Calculated properties

crystal & space group & case & method & remark & ΔHf [eV/atom] & expt. \\
\hline
Zn2GeSe3 & P3m1 & - & LDA & - & -0.33 & - \\
Y2LuScO6 & P3m1 & P3m1 ordered phase, 10% dissimilar pairs & SevenNet-l3i5 (machine-learned potential) & - & -3.48 & - \\
ThPt2Ge2 & I4/mmm & - & r2SCAN & - & -0.87 & - \\
MgSnO2 & Pmn2_1 & - & PBEsol & - & -1.77 & - \\
Zn3Ge3As4F4 & Imm2 & - & SevenNet-l3i5 (machine-learned potential) & doubtful: it relaxed to a cell whose proportions differ from the given one's by over 8% & -0.75 & - \\
ScLa2InO6 & R3 & - & LDA & - & -3.28 & - \\
rhombohedral LaAlO3 & R-3c & - & PBE & doubtful: it includes the strain energy of another functional's geometry & -3.23 & formation enthalpy -3.7185 eV/atom (298 K) \\
MoAlB3 & Cm & - & SevenNet-0 (machine-learned potential) & - & -0.27 & - \\
TaRuO4 & Cmmm & - & r2SCAN & doubtful: it includes the strain energy of another functional's geometry & -2.13 & - \\
CsCl-type TiRu & - & - & r2SCAN & - & -0.85 & formation enthalpy -154 kJ/mol (by calorimetry) \\
NbMo3Se8 & Pmm2 & - & LAK & doubtful: it includes the strain energy of another functional's geometry & -0.69 & - \\
GdNi9Ge4 & I4/mcm & - & PBE+U & - & -0.39 & - \\
ScInAlN3 & C2/m & - & PBE+D2 & doubtful: it includes the strain energy of another functional's geometry & -0.93 & - \\
Sn3S4Se2 & P3m1 & - & rev-vdW-DF2 & - & -0.44 & - \\
ordered Zr0.2Hf0.8N & I4/mmm & - & LDA & - & -2.21 & - \\
GeSiO4 & I-4 & - & PBE & - & -2.20 & - \\
WMo2Si6 & C222 & - & PBEsol & doubtful: it includes the strain energy of another functional's geometry & -0.51 & - \\
CoPtNi2Si4 & Pm & - & PBEsol & - & -0.65 & - \\
Ga2SeS & P-6m2 & - & PET-MAD-S 1.6+D3(BJ) (machine-learned potential) & - & -0.76 & - \\
LiNiF4 & Cmmm & - & LDA & - & -2.33 & - \\
HfNbMo2 & P2/m & - & PET-MAD-S 1.6 (machine-learned potential) & - & 0.00 & - \\
ScGaN2O8 & P-4 & - & PBEsol & - & -1.02 & - \\
Ba4AlGa3Si4H4 & P3m1 & - & MACE-MPA-0 (machine-learned potential) & - & -0.46 & - \\
Pb2Hg3S5 & I-4m2 & - & PBEsol & - & -0.21 & - \\
CsH2PO3Te & Cm & - & PBEsol & - & -1.45 & - \\
Fe2CoPdNi4 & C2/m & - & PBE & - & -0.04 & - \\
CuGe2TiO5 & P3m1 & - & r2SCAN+rVV10 & doubtful: it includes the strain energy of another functional's geometry & -1.57 & - \\
HfTa2C2Si & P3m1 & - & MACE-MPA-0 (machine-learned potential) & - & -0.61 & - \\
Cs2HBr & P4/mmm & - & PET-MAD-S 1.6 (machine-learned potential) & - & -1.18 & - \\
MoReS3Te & P3m1 & - & PBE+D3(BJ) & - & -0.57 & - \\
FeAlNP & P3m1 & - & PBE & not the ground state & 0.02 & - \\
Cs4SnTeS3 & Cc & - & r2SCAN & doubtful: it includes the strain energy of another functional's geometry & -1.13 & - \\